{"formula": "Zn₂PCl", "sg": "P3m1", "case": "+3% (0001) biaxial strain", "xc": "PBE+D3(BJ)", "mean atomic volume [A^3/atom]": 23.1}
{"formula": "ordered PdGe₀.₂₅Si₀.₇₅", "sg": "Pm", "xc": "PET-OMat-S (machine-learned potential)", "mean atomic volume [A^3/atom]": 15.5}
{"formula": "Ni₇PtGe₇Si", "sg": "Cm", "case": "-1.6% (001) biaxial strain", "xc": "DFT-r2SCAN", "mean atomic volume [A^3/atom]": 13.3}
{"formula": "InGa2AlAs4", "sg": "R3m", "case": "-3% uniaxial strain along [0001]", "xc": "PET-MAD-S 1.6 (machine-learned potential)", "mean atomic volume [A^3/atom]": 23.8}
{"formula": "cinnabar-phase HgSe", "xc": "DFT-PBEsol", "mean atomic volume [A^3/atom]": 23.1, "observed": "HgSe (F-43m): volume = 28.07 Å³/atom (diffraction)"}
{"formula": "Al2PAs", "sg": "R3m", "xc": "rSCAN", "mean atomic volume [A^3/atom]": 21.7}
{"formula": "ordered MnS₀.₅Se₀.₅", "sg": "R3̄m", "case": "(0001)-layered antiferromagnetic order", "xc": "DFT-PBE", "mean atomic volume [A^3/atom]": 18.1}
{"formula": "Sn4Ge9Si3", "sg": "Cm", "case": "-3% biaxial strain in the (100) plane", "xc": "DFT-PBE", "mean atomic volume [A^3/atom]": 24.8}
{"formula": "GaSb (gallium antimonide)", "sg": "P6/mmm", "xc": "PET-MAD-S 1.6 (machine-learned potential)", "mean atomic volume [A^3/atom]": 24.1}
{"formula": "MoV3O8", "sg": "Cm", "case": "at 12 GPa", "xc": "DFT (LDA)", "mean atomic volume [A^3/atom]": 10.2}
{"formula": "Ag", "sg": "R3̄m", "case": "at 2 gigapascals", "xc": "EAM (force field)", "mean atomic volume [A^3/atom]": 16.7, "observed": "Ag (Fm-3m) at ambient pressure: volume = 16.87 Å³/atom (diffraction)"}
{"formula": "PtPdNi₂Si₄ (platinum palladium nickel silicide)", "sg": "Pm", "case": "under uniaxial strain of +1.5% in the [010] direction", "xc": "PET-MAD-S 1.6 (machine-learned potential)", "mean atomic volume [A^3/atom]": 13.6}
{"formula": "ordered Zr₀.₂₅Ti₀.₇₅O₂", "sg": "C2/m", "xc": "rigid-ion Morse (force field)", "mean atomic volume [A^3/atom]": 11.0}
{"formula": "Sr3Zr2SnO9", "sg": "P4/mmm", "xc": "SevenNet-l3i5 (machine-learned potential)", "mean atomic volume [A^3/atom]": 14.5}
{"formula": "W₂Si₃C₅", "sg": "I4̄m2", "case": "-1% (001) biaxial strain", "xc": "DFT-PBEsol", "mean atomic volume [A^3/atom]": 11.2}
{"formula": "AuCs₂PCl₆", "sg": "P4/mmm", "xc": "DFT-PBEsol", "mean atomic volume [A^3/atom]": 26.5}
{"formula": "MoP (molybdenum phosphide)", "sg": "P6̄m2", "case": "under uniaxial strain of -0.8% in the [0001] direction", "xc": "DFT-r2SCAN", "mean atomic volume [A^3/atom]": 14.4, "observed": "unstrained MoP (P-6m2): volume = 14.35 Å³/atom (diffraction)"}
{"formula": "HfSnO₄ (hafnium tin oxide)", "sg": "I4₁/a", "xc": "PW91", "mean atomic volume [A^3/atom]": 11.7}
{"formula": "MnAlO₃ (manganese aluminum oxide)", "sg": "P1̄", "xc": "SevenNet-l3i5 (machine-learned potential)", "mean atomic volume [A^3/atom]": 9.8}
{"formula": "CaZn5O6", "sg": "P3m1", "xc": "DFT-r2SCAN", "mean atomic volume [A^3/atom]": 12.6}
{"formula": "GeSc2Se2Te2", "sg": "R3m", "xc": "rVV10", "mean atomic volume [A^3/atom]": 27.2}
{"formula": "HfSnO₂S", "sg": "P4/mmm", "case": "at 2 gigapascals", "xc": "DFT-PBEsol", "mean atomic volume [A^3/atom]": 16.6}
{"formula": "cubic perovskite ZrBaO₃", "case": "under uniaxial strain of +0.75% in the [001] direction", "xc": "rigid-ion Morse (force field)", "mean atomic volume [A^3/atom]": 14.8, "observed": "unstrained ZrBaO3 (Pm-3m): volume = 14.73 Å³/atom (diffraction)"}
{"formula": "TaSi₄C₅", "sg": "P3m1", "xc": "PET-MAD-S 1.6 (machine-learned potential)", "mean atomic volume [A^3/atom]": 11.1}